Within r2SCAN+U, the potassium iron iodide KFeI₄ [#125] is found to have a volume per atom of 43.8 A^3/atom.
the Mg-Au-Ga compound MgAuGa [#189] was studied in PBE, where its volumetric mass density equals 8.78 g/cc, its energy relative to competing phases equals -35 meV atom⁻¹, its cohesion energy equals 2.83 eV per atom and its electronic DOS g(E_F) equals 0.30 per eV per atom.
Within r2SCAN, Fe5Be2P [I4/mcm] is found to have a maximum local moment m_max of 2.64 μB, a magnetization of 1.70 T, an absolute value of the spin polarization at E_F of 34 % and a ferromagnetic stabilization energy relative to the lowest competing magnetic order of 96 meV per magnetic atom.
the sodium chromium selenide NaCrSe₂ [#166] was studied in r2SCAN, where its bulk elastic modulus equals 53 GPa.
Within r2SCAN, MgNiRhGa [F-43m] is found to have a net magnetic moment μ of 0.00 μB per atom.
the Ta-Zn compound Ta₅Zn₁₈ [#123] (non-spin-polarized) was studied in r2SCAN, where its formation energy equals -0.04 eV per atom.
Experimentally, FeCl3 (R-3) has an ordered moment of 4.3 μB (for Fe, 4.2 K, neutron diffraction). iron trichloride (FeCl₃) [#12] was studied in r2SCAN+U, where its maximum local moment m_max equals 3.84 μB, its magnetization equals 0.00 T and its ferromagnetic stabilization energy relative to the lowest competing magnetic order equals -27 meV per magnetic atom.
Within r2SCAN+rVV10, Rb6O(O2)2 [R-3] is found to have a volumetric mass density of 4.04 g/cc, an energy relative to competing phases of 75 meV atom⁻¹ and a cohesion energy of 2.84 eV per atom.
the sodium bismuth cadmium oxide Na₃BiCdO₅ [#2] (compare: mixture) was studied in PBEsol, where its V_PBEsol equals 13.01 A^3/atom and its energy of formation ΔE_f (GGA-PBEsol) equals -1.371 eV per atom.
Within derived from the RPA on formation and cohesion (on PBEsol's orbitals), PdIn [Pm-3m] is found to have a RPA-calculated compound formation energy ΔE_f per In of -1.18 eV.
Au₂SbS₂ [#12] was studied in r2SCAN+rVV10, where its net magnetic moment μ equals 0.00 μB per atom.
Within r2SCAN+rVV10, the rubidium titanium niobium selenide Rb₂TiNbSe₆ [#8] is found to have a Se-p fraction of N(E_F) of 92 %.
Within r2SCAN+U, Mn₃Fe₂SiO₈ [#156] is found to have a formation energy of -2.04 eV per atom.
the sodium nickel arsenide NaNi₂As₂ [#139] was studied in r2SCAN, where its formation energy equals -0.40 eV per atom.
the potassium gadolinium aluminum telluride K₂GdAlTe₄ [#121] was studied in r2SCAN, where its net magnetic moment μ equals 0.88 μB per atom.
NaLiGeF₆ [#163] was studied in r2SCANh, where its volume per atom equals 11.7 A^3/atom.
CoMoBr6 [P1] was studied in r2SCAN+U+rVV10, where its volumetric mass density equals 4.69 g/cc and its energy relative to competing phases equals 53 meV atom⁻¹.
LaPdAuSnGe [#129] was studied in PBE, where its volume per atom equals 22.3 A^3/atom.
Within r2SCAN+rVV10, SnTe₂S₆ [#148] is found to have a volumetric mass density of 4.05 g/cc, an energy relative to competing phases of 40 meV atom⁻¹ and a cohesion energy of 3.13 eV per atom.
SrCoAsF [#129] was studied in r2SCAN, where its formation energy equals -1.99 eV per atom.
Within r2SCAN+rVV10, the sodium copper chromium selenide Na₄Cu₃Cr₆Se₁₂ [#10] is found to have a volumetric mass density of 5.36 g/cc, an energy relative to competing phases of 104 meV atom⁻¹, a cohesion energy of 3.67 eV per atom and an electronic DOS g(E_F) of 0.17 per eV per atom.
Within r2SCAN, cesium indium diphosphate (CsInP₂O₇) [#149] is found to have a formation energy of -2.29 eV per atom.
YbAgSb [P63mc] was studied in r2SCAN, where its G-modulus equals 29 GPa and its Young's modulus equals 75 GPa.
Li2BeCO4 [I-4] was studied in r2SCAN, where its volumetric mass density equals 2.75 g/cc, its energy relative to competing phases equals 149 meV atom⁻¹ and its cohesion energy equals 5.36 eV per atom.